As measured, LiGe (I41/a) has a volume of 17.23 Å³/atom (293 K, diffraction).
Task: estimate the PBE result for LiGe [I41/a].
Answer: cell volume per atom 17.5 Å3/atom

Task: estimate the HSE06 result for Li2YScSe4 [R-3m].
Answer: computed bandgap 2.17 eV

Task: estimate the r2SCAN result for NaBaTa₂O₆ [Fm3̄m, #225].
Answer: K0 205 GPa

Q: What does r2SCAN give for Th₂Os₃Ir₃Si₄ [P6/mmm, #191]?
A: The cell volume per atom is 16.6 Å3/atom.

As measured, TeO2 (P41212) has a band gap of 3.58 eV (powder, 295 K, diffuse reflectance).
Task: estimate the HSE06 result for TeO₂ [P4̄2₁m, #113].
Answer: computed bandgap 3.87 eV

Task: estimate the PBE result for LaMnCuGe2 [I-4m2].
Answer: total magnetic moment per atom 0.71 μB/atom

Task: estimate the r2SCAN result for VRe2Mn [Fm-3m].
Answer: total magnetic moment per atom 0.56 μB/atom

Experimentally, Fe2O3 (hematite, R-3c) has a band gap of 2.2 eV.
Q: What does HSE06 give for Fe₂O₃ [C2, #5]?
A: The Heyd–Scuseria–Ernzerhof (HSE06) energy gap Eg is 2.79 eV.

Q: What does PBE give for RbGd₂F₇ [Cmmm, #65]?
A: The computed smallest direct band-gap energy Eg,dir is 4.57 eV.

Q: What does LDA against the same mixture give for W₂Te₃Se [R3m, #160] (compare: mixture)?
A: The ΔE_LDA vs. competing-phase mixture is 27 meV/atom.

Q: What does PBEsol+U+V (U and V by linear response) give for NiPt₃O₆ [Cmmm, #65] (element: Ni)?
A: The largest atomic magnetic moment from PBEsol+U+V is 1.74 μ_B.

Task: estimate the r2SCAN result for full-Heusler Co₂MnSb.
Answer: E_f -0.17 eV atom⁻¹